Calculated properties

Mg(OH)2 (Pmc21) was studied in r²SCAN+rVV10, where its density equals 2.42 g/cc, its energy relative to competing phases equals 48 meV atom⁻¹ and its cohesion energy equals 4.30 eV atom⁻¹. Experimentally, Mg(OH)2 (P-3m1) has a cohesive energy of 2005.9 kJ/mol (298 K). Experimentally, Mg(OH)2 (brucite, P-3m1) has a density of 2.4 g/cm³. K2ZnI4 (P21/m) was studied in r²SCAN+rVV10, where its net magnetic moment μ equals 0.00 μ_B/atom. thallium mercury tin sulfide (Tl2HgSnS4) (I-42m, no. 121) was studied in r2SCAN, where its density equals 6.74 g/cc, its energy relative to competing phases equals 17 meV atom⁻¹ and its cohesion energy equals 2.87 eV atom⁻¹. In experiments on it, the density is 6.876 g/cm³ (tetragonal, calculated from X-ray cell). Within HSE06, barium tungsten oxide (BaW2O7) (R-3m, no. 166) is found to have a net magnetic moment μ of 0.00 μ_B/atom. Within PBE, the Co-Ni compound CoNi (P63/mmc, no. 194) is found to have an E_form of 0.01 eV atom⁻¹. lithium thallium sulfide (LiTlS2) (I-42d, no. 122) was studied in HSE06, where its calculated minimum direct band gap equals 2.20 eV. C2NS5Cl (P1, no. 1) was studied in r²SCAN+D4, where its net magnetic moment μ equals 0.00 μ_B/atom. Within r²SCAN+U, zinc iron indium oxide (ZnFeInO4) (R3m, no. 160) is found to have a net magnetic moment μ of 0.00 μ_B/atom. Within PBE, CrLaOS2 (Pnma, no. 62) is found to have a net magnetic moment μ of 0.60 μ_B/atom. potassium cobalt bromide (K2CoBr4) (P21/m, no. 11) was studied in r²SCAN+U, where its E_form equals -1.46 eV atom⁻¹. Within r²SCAN+U, Fe2Ba3TeO9 (P-3m1, no. 164) is found to have a maximum local magnetic moment of 3.84 μ_B, a saturation magnetisation μ_0M_s of 0.00 T and an energy gain of the FM state over the most stable alternative spin configuration of -242.4 meV per magnetic atom. Within PBE, cesium rhodium tin sulfide (CsRhSn2S6) (C2/m, no. 12) is found to have a density of 3.65 g/cc and a cohesion energy of 3.81 eV atom⁻¹. Within r2SCAN, actinium ruthenium arsenide (AcRu2As2) (I4/mmm, no. 139) is found to have a density of 9.52 g/cc, an energy relative to competing phases of 12 meV atom⁻¹, a cohesion energy of 5.21 eV atom⁻¹ and a density of states at the Fermi energy of 0.61 per eV per atom. Within r²SCAN+U+rVV10, CsTlCr2Cl6 (Cc) is found to have a cell volume per atom of 25.7 Å³ per atom. ZnGd2GeO6 (P21/c, no. 14) was studied in r2SCAN, where its maximum local magnetic moment equals 6.86 μ_B, its saturation magnetisation μ_0M_s equals 0.00 T and its energy gain of the FM state over the most stable alternative spin configuration equals -2 meV per magnetic atom. cinnabar HgTe was studied in r²SCAN+rVV10, where its net magnetic moment μ equals 0.00 μ_B/atom. potassium magnesium manganese fluoride (K2MgMnF6) (P4/mmm, no. 123) was studied in r²SCAN+U, where its maximum local magnetic moment equals 4.18 μ_B, its saturation magnetisation μ_0M_s equals 0.00 T and its energy gain of the FM state over the most stable alternative spin configuration equals -28 meV per magnetic atom. Within r2SCAN, calcium zinc phosphide (CaZn2P2) (P-3m1, no. 164) is found to have a high-frequency dielectric constant ε_∞ (r2SCAN) of 9.65. BeNa2B2O5 (C2/c, no. 15) was studied in the RPA on the volume (on PBEsol's orbitals), where its equilibrium volume V_0 within the random phase approximation (RPA) equals 10.34 Å³ per atom. In experiments on it, the volume is 10.51 Å³/atom (293 K, diffraction). cesium tin chloride (Cs7Sn2Cl11) (Pmm2, no. 25) was studied in r²SCAN+rVV10, where its density equals 4.00 g/cc, its energy relative to competing phases equals 45 meV atom⁻¹ and its cohesion energy equals 3.33 eV atom⁻¹. the Y-Ir-Sn compound YIrSn (P-62m, no. 189) (NSP calculation) was studied in r2SCAN, where its cell volume per atom equals 21.1 Å³ per atom. AgMnSe2O6 (P21/c, no. 14) was studied in r2SCAN, where its net magnetic moment μ equals 0.00 μ_B/atom. MgVB2O6 (R-3, no. 148) was studied in r²SCAN+U, where its maximum local magnetic moment equals 0.84 μ_B, its saturation magnetisation μ_0M_s equals 0.13 T and its energy gain of the FM state over the most stable alternative spin configuration equals 1 meV per magnetic atom. lithium manganese oxide (LiMn2O4) (I41/amd, no. 141) was studied in r²SCAN+U, where its cell volume per atom equals 10.0 Å³ per atom. Experiment gives LiMn2O4 (Fd-3m) a volume of 9.98 Å³/atom (diffraction). Y3Mn2As2F7 (P4mm) was studied in r²SCAN+U, where its cell volume per atom equals 18.6 Å³ per atom. Within r²SCAN+rVV10, NiO2H (Cm, no. 8) is found to have an E_form of -1.08 eV atom⁻¹. Measurements on NiO2H (phase not stated) find a formation enthalpy of -391.2 kJ/mol, or -1.014 eV/atom (298 K). Within r²SCAN+rVV10, Rb2OHCl (P21/m, no. 11) is found to have a net magnetic moment μ of 0.00 μ_B/atom. Within HSEsol, MgTl2SiTe4 (I-42m, no. 121) is found to have a calculated minimum direct band gap of 0.90 eV, a calculated band gap with SOC of 0.67 eV, a density of 6.63 g/cc and an energy relative to competing phases of -17 meV atom⁻¹. Th3Bi2O7Se2 (P-3m1, no. 164) was studied in r²SCAN+rVV10, where its density equals 9.18 g/cc, its energy relative to competing phases equals 25 meV atom⁻¹ and its cohesion energy equals 6.52 eV atom⁻¹. Within r2SCAN, WEuN2H (P4/mmm, no. 123) is found to have an E_form of -0.82 eV atom⁻¹. Within r2SCAN, indium iridium sulfide (InIr3S5) (Pmn21, no. 31) is found to have an E_form of -0.42 eV atom⁻¹. NaOs2P2 (I4/mmm) (compare: mixture) was studied in RPBE against the same mixture, where its RPBE reaction energy for formation from the competing phases equals 45 meV atom⁻¹.